DFT results

Formula; Symmetry; System; measured; Functional; Volume per atom [Å^3/atom]
AuGaTe2; I-42d; no spin; -; r2SCAN+rVV10; 29.6
GaInSeTe; P6̄m2; -; -; r2SCAN+rVV10; 29.9
Sr2Au6Zn3; R-3c; -; -; r²SCAN; 20.5
intermetallic MgMn₉Co₈Al₁₈; C2/m; -; -; r²SCAN; 12.8
GeIn₂MgN₄; Pc; -; -; r2SCAN+rVV10; 13.4
Ta8N11F; Pm; no spin; -; r²SCAN; 10.1
Al₈In₈O₃₂SnZn₇; Fmm2; -; -; r2SCANh; 11.6
lead titanium oxide PbTi₂O₅; Pmmn; -; -; r²SCAN; 13.8
Ag2MgSiS4; Pc; -; -; HSE06+D3; 20.9
indium chromium molybdenum oxide In₁₁CrMo₁₂O₄₈; Cmmm; -; -; r2SCAN+U; 11.9
FeB₂ (iron diboride); Pnma; -; FeB2 (P6/mmm): volume 8.12 Å³/atom (diffraction); PBEsol; 7.0
VP₄ (vanadium tetraphosphide); C2/c; -; -; HSEsol; 16.2
indium chromium telluride In₂CrTe₄; C2/m; -; -; HSE06+D3; 31.2
ClFRb; I4/mmm; -; -; r2SCAN+rVV10; 24.0
Ru2Ir; Cmcm; -; -; r²SCAN; 13.7
Sc30Ta6N35S; Cm; no spin; -; r²SCAN; 11.3